Simulation summary

r2SCAN predicts that Y3AlO6 (space group Cmc21) has a κph(300 K) parallel to b from the Peierls–Boltzmann equation at the r²SCAN level of 4.03 W/mK, a lattice thermal conductivity along [001] at 300 K obtained by solving the BTE with r2SCAN force constants of 6.62 W/mK, a Λ at κ_cum/κL = 0.5 (r2SCAN phonon BTE, 300 K) of 41.6 nm, a r2SCAN-BTE orientationally averaged lattice thermal conductivity at 300 K in the isotopically pure limit of 5.32 W/mK, a fractional four-phonon contribution to the inverse lifetime of heat-carrying phonons at 300 K from Boltzmann transport theory at the r2SCAN level of 5.3 % and a lattice contribution to the thermal conductivity at 300 K, maximized over direction (Boltzmann equation, r2SCAN functional) of 6.62 W/mK.
r2SCAN+U predicts that monoclinic KTiHP₂O₈ (space group Pc) has a mean atomic volume of 13.5 Å^3/atom.
HSE06+D3 gives tetragonal In₂CuPSe₂ (space group I-4m2) a net magnetization of 0.00 Bohr magnetons per atom.
Boltzmann equation in r2SCAN+U gives Dy2NiReO6 (space group P21/c) (remark: without scattering by spins) a κ_lat anisotropy ratio (max/min) at 300 K from BTE calculations using r2SCAN with a Hubbard U correction of 1.22, a minimum over directions of the lattice thermal conductivity κl at 300 K from Boltzmann transport using r2SCAN with a Hubbard U correction of 3.69 W/mK and an orientation-averaged phonon thermal conductivity at T = 300 K from r²SCAN+U Boltzmann transport calculations of 3.99 W/mK.
r2SCAN predicts that the (3 3 1) surface plane of cubic AcOF (space group F-43m) has a surface energy of 0.81 J/m2.
phonons alone in r2SCAN, at 300 K predicts that monoclinic Cu₂Y₃Ge₄ (space group C2/m) has a r2SCAN electron mean free path at 300 K of 5.5 nm.
Boltzmann equation in the hybrid HSE06 predicts that monoclinic CrLiP₂O₇ (space group C2) (temperature: 300) has an average phonon broadening relative to mode frequency at 300 K from the BTE with the HSE06 hybrid functional of 5.03 % and a relative coherence contribution to the lattice thermal conductivity at 300 K (BTE, HSE06) of 12.12 %.
r2SCAN+rVV10 predicts that rhombohedral Ga₂YS₄ (space group R-3m) has an E_form of -1.22 eV/atom.
r2SCAN predicts that the (11-22) surface plane of hexagonal PtThSi (space group P-6m2) has a work function of 3.61 eV.
at 0 K, r2SCAN gives gugiaite (BeCa₂Si₂O₇) a largest clamped electro-optic coefficient of 0.06 pm/V, a maximum clamped n³r/ε (ε along the applied field) of 0.03 pm/V and a clamped (n³r)_max of 0.267 pm/V.
r2SCAN+DMFT at 600 K with no U on the anions predicts that rhombohedral Ni₄MgO₈ (space group R-3m) has an E(α = 5 μm⁻¹) in DMFT (insulator) of 1.7 eV, a solar absorptance αs of the 200 nm insulating film (DMFT) of 64 %, a DMFT absorption coefficient at 633 nm of 13.8 per μm and a 633 nm optical reflectivity within DMFT of 36 %.
r2SCAN gives the (0 1 3) surface plane of orthorhombic MgY₂BaO₅ (space group Immm) an ionization potential (IP) of 5.01 eV.
r2SCAN gives monoclinic Y₈P₃S₄ (space group C2/m) an E_form of -2.00 eV/atom.
harmonic phonons (r2SCAN+U, with PBEsol+U's Born charges) predicts that orthorhombic VO (space group Pmmn) (element: O) has an RMS displacement of O along one axis at 0 K (r2SCAN+U) of 0.0517 Å and an RMS displacement of O along one axis at 298 K (r2SCAN+U) of 0.067 Å.
Boltzmann equation in r2SCAN+rVV10, with Cd's mass set to 300 gives rhombohedral InCdSbTe (space group R3m) (temperature: 300, mass of: Cd, mass: 300.0) a relative coherence contribution to the lattice thermal conductivity at 300 K (BTE, r2SCAN, one element's mass changed) of 0.79 %, a Γ_4ph/Γ_total of heat-carrying phonons at 300 K (r2SCAN, BTE, mass of one element changed) of 26.3 %, a Λ50 at 300 K (phonon BTE, r2SCAN, mass of one element changed) of 75.1 nm, an a-axis lattice thermal conductivity κ_lat at 300 K with mass substitution on one element (r2SCAN, phonon BTE) of 4.61 W/mK, a b-direction κph at 300 K from the Peierls–Boltzmann equation at the r²SCAN level, with one element assigned a different atomic mass of 4.61 W/mK and a phonon thermal conductivity in the c direction at 300 K from the BTE with r2SCAN force constants and one element assigned a different mass of 3.36 W/mK.
r2SCANh gives antifluorite Na₂O a theoretical Eg of 3.41 eV.
r2SCAN gives Sc2Fe3Ir (space group P63/mmc) a net magnetization of 1.06 Bohr magnetons per atom.
r2SCAN+rVV10 gives the (0 1 0) surface plane of orthorhombic MgCaSrP₂ (space group Cmc2₁) a surface energy of 1.05 J/m2.
r2SCAN+rVV10 gives chalcopyrite BeGeAs₂ an E_form of -0.24 eV/atom.
PBE0 gives orthorhombic MgTe₂O₅ (space group Pbcn) a mean atomic volume of 14.6 Å^3/atom. Experimentally, it has a volume of 14.44 Å³/atom (295 K, diffraction).
r2SCAN predicts that LiGe2N3 (space group Cmc21) has an E_form of -0.45 eV/atom.
Meep, on PBEsol gives tetragonal CrNb₄Si₃ (space group I4/mcm) (gap: HSE06, wavelength: 365, period: 100, width: 30, height: 150) a polarization extinction ratio (PER) of the wire grid at 365 nm of 35.6 dB and a wire-grid polarizer transmittance at 365 nm of 65 %.
r2SCAN+rVV10 gives the (1 3 1) surface plane of orthorhombic NiNa₂O₂ (space group Cmc2₁) (no spin) (remark: may be polar) a surface energy of 1.21 J/m2.
r2SCAN gives hexagonal Ni₃La₇ (space group P6₃mc) an E_form of -0.20 eV/atom.
r2SCAN gives cubic Re₂MoTi (space group Fm-3m) a current spin polarisation (positive for majority spin) of 0.00 %, a lowest intraband plasma frequency over all polarization directions of 3.95 eV, a plasma frequency maximized over polarization directions of 3.95 eV, a resistivity–mean free path product of 19.3 10⁻¹⁶ Ω m², a minimum ρλ over the transport axes of 19.3 10⁻¹⁶ Ω m² and a highest ρλ among the transport axes of 19.3 10⁻¹⁶ Ω m².
r2SCAN with the coupling to phonons gives orthorhombic AlHf₂Si (space group Amm2) an electronic heat capacity coefficient γel (r2SCAN functional) of 5.67 mJ/(mol K²).
r2SCAN, from the Fermi surface gives hexagonal ordered SrGa₁.₅Al₀.₅ (space group P-6m2) an average plasma frequency ωp of 3.66 eV.
r2SCAN+rVV10 predicts that the (1 0 -1) surface plane of monoclinic PtPdSrAs₂ (space group P2₁/c) has a work function of 4.15 eV.
r2SCAN+U predicts that tetragonal CoCs₃Br₅ (space group I4/mcm) has a bulk modulus of 12 GPa.
r2SCAN+D4 gives Ac2Ge2Te (space group R-3m) a volumetric mass density of 7.93 g/cc, a signed distance to the hull of all other phases (positive above) of -2 meV/atom and a total DOS at the Fermi energy of 0.37 per eV per atom.
r2SCAN+U gives monoclinic Cu₂Nd₄O₇ (space group C2/m) a bulk modulus of 126 GPa.
r2SCAN+rVV10 predicts that hexagonal BiTi₅ (space group P-62m) has a net magnetization of 0.01 Bohr magnetons per atom.